First-principles data

Li3Ni5O10 (space group P1) / r2SCANh / largest site-resolved magnetic moment 1.67 μB / magnetic polarization J 0.00 T / ferromagnetic stabilization energy relative to the lowest competing magnetic order -2 meV per magnetic atom
Ba2Al (space group C2/m) / r2SCAN+rVV10 / largest site-resolved magnetic moment 0.12 μB / magnetic polarization J 0.06 T / absolute DOS spin polarization at E_F 53 %
MnNi6Zn (space group P4/mmm) / DFT-r2SCAN / largest site-resolved magnetic moment 3.48 μB / magnetic polarization J 0.88 T / absolute DOS spin polarization at E_F 40 % / ferromagnetic stabilization energy relative to the lowest competing magnetic order 39 meV per magnetic atom
Nb4H3Se2S6 (space group P-6m2) / r2SCAN+rVV10 (remark: the magnetic order is undecided) / largest site-resolved magnetic moment 0.44 μB / magnetic polarization J 0.04 T / absolute DOS spin polarization at E_F 68 % / ferromagnetic stabilization energy relative to the lowest competing magnetic order -3 meV per magnetic atom
Er2Mn2C3 (space group C2/m) / DFT-r2SCAN (remark: 4f moments left out) / largest site-resolved magnetic moment 1.73 μB / magnetic polarization J 0.00 T / absolute DOS spin polarization at E_F 0.00 % / ferromagnetic stabilization energy relative to the lowest competing magnetic order -118 meV per magnetic atom
TaMn3 (space group P3m1) / DFT-r2SCAN / largest site-resolved magnetic moment 3.74 μB / magnetic polarization J 0.00 T / absolute DOS spin polarization at E_F 0.00 %
BaFe2O4 (space group Cmc21) / r2SCAN+U / largest site-resolved magnetic moment 3.67 μB / magnetic polarization J 0.00 T / ferromagnetic stabilization energy relative to the lowest competing magnetic order -313 meV per magnetic atom [expt.: ordered moment 3.74 μB (gamma, stuffed tridymite, orthorhombic Cmc2_1, for Fe, 300 K, neutron powder diffraction)]
Gd6MnPo2 (space group P-62m) / DFT-r2SCAN / largest site-resolved magnetic moment 7.58 μB / magnetic polarization J 1.93 T / absolute DOS spin polarization at E_F 25 % / ferromagnetic stabilization energy relative to the lowest competing magnetic order -143 meV per magnetic atom
B35 FeGe / DFT-r2SCAN (remark: the magnetic order is undecided) / largest site-resolved magnetic moment 2.34 μB / magnetic polarization J 0.00 T / absolute DOS spin polarization at E_F 0.00 % / ferromagnetic stabilization energy relative to the lowest competing magnetic order -1 meV per magnetic atom [expt.: ordered moment 1.6 μB (single crystal, for Fe, 4.2 K, single-crystal neutron diffraction); FeGe (B20, P213): saturation moment per atom 0.5 μB (bulk, field-saturated helimagnet)]
Mn8H5 (space group P-3m1) / DFT-r2SCAN / largest site-resolved magnetic moment 3.14 μB / magnetic polarization J 0.00 T / absolute DOS spin polarization at E_F 0.00 % / ferromagnetic stabilization energy relative to the lowest competing magnetic order -56 meV per magnetic atom
Fe8Co2Si (space group C2/m) / DFT-r2SCAN / largest site-resolved magnetic moment 2.83 μB / magnetic polarization J 2.25 T / absolute DOS spin polarization at E_F 31 % / ferromagnetic stabilization energy relative to the lowest competing magnetic order 57 meV per magnetic atom
PrCoGe2 (space group Cmcm) / DFT-r2SCAN (remark: 4f moments left out) / largest site-resolved magnetic moment 0.86 μB / magnetic polarization J 0.00 T / absolute DOS spin polarization at E_F 0.00 % / ferromagnetic stabilization energy relative to the lowest competing magnetic order -12 meV per magnetic atom
antiperovskite Ca3GeN / DFT-r2SCAN (remark: the magnetic order is undecided) / largest site-resolved magnetic moment 0.30 μB / magnetic polarization J 0.06 T / absolute DOS spin polarization at E_F 44 % / ferromagnetic stabilization energy relative to the lowest competing magnetic order 2 meV per magnetic atom
Gd4Mo4O11 (space group Pbam) / r2SCAN+U / largest site-resolved magnetic moment 6.86 μB / magnetic polarization J 0.00 T
TbFe6Ge6 (space group Cmcm) / DFT-r2SCAN (remark: 4f moments left out) / largest site-resolved magnetic moment 2.56 μB / magnetic polarization J 0.00 T / absolute DOS spin polarization at E_F 0.00 % / ferromagnetic stabilization energy relative to the lowest competing magnetic order -13 meV per magnetic atom
alpha-NiMoO4 (space group C2/m) / DFT-r2SCAN / largest site-resolved magnetic moment 1.62 μB / magnetic polarization J 0.00 T / ferromagnetic stabilization energy relative to the lowest competing magnetic order -1 meV per magnetic atom [expt.: ordered moment 1.62 μB (for Ni, 1.5 K, neutron powder diffraction)]
Ti6In2O (space group C2/m) / DFT-r2SCAN / largest site-resolved magnetic moment 0.51 μB / magnetic polarization J 0.00 T / absolute DOS spin polarization at E_F 0.00 % / ferromagnetic stabilization energy relative to the lowest competing magnetic order -19 meV per magnetic atom
HfTaFe4 (space group P-3m1) / DFT-r2SCAN / largest site-resolved magnetic moment 2.56 μB / magnetic polarization J 1.10 T / absolute DOS spin polarization at E_F 32 % / ferromagnetic stabilization energy relative to the lowest competing magnetic order 88 meV per magnetic atom
Sc6ReO12 (space group R-3) / DFT-r2SCAN (remark: the magnetic order is undecided) / largest site-resolved magnetic moment 0.44 μB / magnetic polarization J 0.00 T / ferromagnetic stabilization energy relative to the lowest competing magnetic order 0.0 meV per magnetic atom
Sc6SbSe4 (space group Cmcm) / r2SCAN+rVV10 / largest site-resolved magnetic moment 0.07 μB / magnetic polarization J 0.02 T / absolute DOS spin polarization at E_F 7 %
Mn4Fe2Ga3 (space group I4/mmm) / DFT-r2SCAN / largest site-resolved magnetic moment 3.45 μB / magnetic polarization J 0.00 T / absolute DOS spin polarization at E_F 0.00 % / ferromagnetic stabilization energy relative to the lowest competing magnetic order -11 meV per magnetic atom
FeCo7 (space group Im-3m) / revTPSS / largest site-resolved magnetic moment 2.71 μB / magnetic polarization J 2.06 T / absolute DOS spin polarization at E_F 75 % / ferromagnetic stabilization energy relative to the lowest competing magnetic order 160 meV per magnetic atom
beta-BiFeO3 / DFT-r2SCAN / largest site-resolved magnetic moment 3.82 μB / magnetic polarization J 0.00 T / ferromagnetic stabilization energy relative to the lowest competing magnetic order -263 meV per magnetic atom [expt.: BiFeO3 (R3c): ordered moment 3.75 μB (for Fe); BiFeO3 (rhombohedral R3c): saturation magnetisation 0.0149 T (film, 298 K, weak ferromagnetism, maximum field 30 kOe, substrate contribution subtracted, magnetic hysteresis loop)]
ZnTi2VN2 (space group P63/mmc) / DFT-r2SCAN / largest site-resolved magnetic moment 1.25 μB / magnetic polarization J 0.00 T / absolute DOS spin polarization at E_F 0.00 % / ferromagnetic stabilization energy relative to the lowest competing magnetic order -83 meV per magnetic atom